crystal, symmetry, theory, volume per atom [A^3/atom], measured
InLiHf2, No. 123, DFT-PBEsol, 19.2, -
TaHfC2, No. 166, DFT-HSE06, 11.7, -
CaNaBN2, No. 119, DFT-PBEsol, 17.5, -
SnCu4Te4, No. 121, DFT-PBEsol, 23.9, -
AgCa2NaBr6, No. 146, DFT (LDA), 27.8, -
ZnTe, P63/mmc, DFT (LDA), 22.5, ZnTe (F-43m): volume 28.08 Å³/atom (diffraction)
LiNaSe, No. 166, DFT-r2SCAN, 20.5, -
CsAuBr6, R-3, DFT-r2SCAN, 33.7, -